GeSSe (Pm); r²SCAN+rVV10; ρ$_{calc}$: 4.760 g/cm³; mean NN distance: 2.457 Å; a: 6.065 Å; unit-cell parameter b: 3.507 Å; lattice parameter c: 12.05 Å; β angle of the conventional unit cell: 90.26 °; vs measured: GeSSe (α): density 4 g/cm³
Mg7Li (P-6m2); HSE06 hybrid DFT; theoretical energy band gap: 0.0 eV
Li$_2$HSbS$_4$ (No. 1); DFT-LDA (remark: doubtful); electron effective mass m*: 0.52 m_0
Sn$_2$PtS$_3$Se$_3$ (No. 156); SCAN+rVV10 (remark: doubtful: it includes the strain energy of another functional's geometry); ΔE$_f$: -0.4 eV/atom
Ta$_2$Mn$_2$Cr$_3$Ru (No. 47); MACE-MPA-0 (machine-learned potential); bulk modulus B$_0$: 197 GPa
CuPdAu7 (P-31m); vdW-DF-cx; density of states N(E) averaged over approximately E$_F$ ± 0.4 eV: 0.342 states/eV per atom
NiPt$_3$ (No. 129); DFT (PBEsol); total magnetic moment per atom: 0.2 μB per atom
C6Cl4S4 (P21/c), +1.2% uniaxial strain along [001]; r²SCAN+D3(BJ); first-shell S bond distance (max.): 1.759 Å; strain averaged over the two transverse directions: -0.860 %
MnSn2 (I4/mcm); SevenNet-l3i5 (machine-learned potential); V/N: 20 Å^3/atom; vs measured: volume 20.13 Å³/atom (diffraction)
Bi$_3$Sb$_2$Se (No. 71); HSE06 hybrid DFT; density of states N(E) averaged over approximately E$_F$ ± 0.2 eV: 0.445 states/eV per atom
Y$_2$Pd$_4$In$_3$ (No. 164); SevenNet-l3i5 (machine-learned potential); softest optical mode frequency at q = 0 (negative if unstable): -34.99 1/cm
CaMn$_2$O$_5$ (No. 59), on the lattice of CaV2O5; r2SCAN meta-GGA; highest spin magnetic moment among all atomic sites: 2.714 Bohr magnetons
ZrSiC2 (P63mc); r2SCAN meta-GGA; V/N: 13 Å^3/atom
BeCd$_2$Te$_3$ (No. 36), on the lattice of BeHg2Te3; r2SCAN meta-GGA; strong-absorption onset (α = 10 μm⁻¹): 2.909 eV; reflectance at 589 nm: 26.72 %; real refractive index (589 nm): 3.139; Im(ñ) at 589 nm: 0.050; real refractive index (193 nm): 1.554; Im(ñ) at 193 nm: 2.349
HfTaV$_2$O$_6$ (No. 146); MACE-MPA-0 (machine-learned potential) (remark: not the ground state); V/N: 12 Å^3/atom
TaTiPt$_2$ (No. 123), on the lattice of TaTiRu2; DFT-LDA; density of states N(E) averaged over approximately E$_F$ ± 0.2 eV: 1.268 states/eV per atom; mean Fermi velocity ⟨v$_F$⟩: 4.325 10⁵ m/s